Ag2CdSnS2Se2 (Fmm2) | r2SCAN meta-GGA | volume 26.2 Å³/atom
Cr₃Ga (Fm-3m, No. 225) | HSE12 | volume 15.1 Å³/atom; vs experiment: Cr3Ga (Pm-3n): volume = 12.58 Å³/atom (diffraction)
MgFeNi₂C (P4/mmm, No. 123) | MACE-MPA-0 (machine-learned potential) | volume 11.1 Å³/atom
CaCuZnAl (R3m, No. 160) | DFT-LDA | volume 18.8 Å³/atom
Sn3Pb3C4Ge2 (Cm) | r2SCAN meta-GGA | volume 21.0 Å³/atom
rock-salt zinc oxide, -0.75% (110) biaxial strain | DFT (PBEsol) | volume 9.6 Å³/atom; vs experiment: unstrained ZnO (P63mc): volume = 11.80 Å³/atom (diffraction)
SnPbAuI7 (P1) | r2SCAN meta-GGA | volume 40.8 Å³/atom
Ga4P2AsSb (P3m1) | HSE06 hybrid DFT | volume 22.9 Å³/atom
RbSc₂Cl₇ (Cmmm, No. 65), -1.5% (001) biaxial strain | PET-OMat-S (machine-learned potential) | volume 26.4 Å³/atom
TiFe₂Co₂Au (Imm2, No. 44), +1% (001) biaxial strain | EAM (force field) | volume 13.3 Å³/atom
In₂GaAsSb₂ (P-4m2, No. 115), at 2 gigapascals | PET-MAD-S 1.6 (machine-learned potential) | volume 29.6 Å³/atom
RbCrF₆ (R-3, No. 148), -3.6% (0001) biaxial strain | MACE-MPA-0 (machine-learned potential) | volume 18.2 Å³/atom
Zr₂TaNbO₈F₂ (P2, No. 3) | DFT (PBEsol) | volume 13.2 Å³/atom
magnesium hexafluorotitanate (R-3, No. 148) | PET-MAD-S 1.6 (machine-learned potential) | volume 14.2 Å³/atom
Tl₃NbO₄ (Imm2, No. 44), at 2 gigapascals | DFT (PBEsol) | volume 19.4 Å³/atom
ZrInSn₂ (P4/mmm, No. 123) | DFT-LDA | volume 22.2 Å³/atom
CoBiS (Pmn2₁, No. 31), +2.25% (010) biaxial strain | r2SCAN+SOC | volume 18.8 Å³/atom
CaMgS₂ (P4/mmm, No. 123) | PET-MAD-S 1.6 (machine-learned potential) | volume 20.6 Å³/atom
BaZnGa₂Al (I-4m2, No. 119), under uniaxial strain of -2% in the [001] direction | HSE06 hybrid DFT | volume 22.2 Å³/atom
ordered Hf₀.₅Ti₀.₅Al (Cmmm, No. 65) | HSE06 hybrid DFT | volume 17.5 Å³/atom
MgZn₂S₂Te (P3m1, No. 156) | r2SCAN meta-GGA | volume 23.5 Å³/atom
RbPt₂Se₃ (R-3m, No. 166) | r2SCAN+D3(BJ) | volume 26.1 Å³/atom
cesium zirconium chloride (P-3m1, No. 164) | r2SCAN+D3(BJ)+SOC | volume 30.4 Å³/atom; vs experiment: Cs2ZrCl6 (Fm-3m): volume = 31.50 Å³/atom (diffraction)
rutile ruthenium(IV) oxide | HSE06 hybrid DFT | volume 10.2 Å³/atom; vs experiment: volume = 10.46 Å³/atom (diffraction)
LuScTe2BrCl (Pmm2), +3% biaxial strain in the (001) plane | DFT-LDA | volume 30.5 Å³/atom
InGa₅B₂Sb₈ (R3m, No. 160), under uniaxial strain of -2% in the [11-20] direction | DFT (PBEsol) | volume 26.2 Å³/atom
BiSb₃P₄Se₄ (P1, No. 1) | r2SCAN+D3(BJ) | volume 28.3 Å³/atom
K2SrSnTe4 (I-42m), +1.5% uniaxial strain along [100] | DFT-LDA | volume 33.5 Å³/atom
Zn3PdAg (C2/c), at 5 GPa | PET-OMAD-S (machine-learned potential) | volume 13.8 Å³/atom
CuGePS (R3m, No. 160) | WC | volume 18.8 Å³/atom
phosphorus (R-3m, No. 166), at 6 gigapascals | rVV10 | volume 19.9 Å³/atom; vs experiment: P (Cmce) at ambient pressure: volume = 19.03 Å³/atom (293 K, diffraction)
eta-AuSn₄ (Ccce, No. 68), +0.8% (010) biaxial strain | AM05 | volume 25.5 Å³/atom; vs experiment: unstrained AuSn4 (Aea2): volume = 24.84 Å³/atom (diffraction)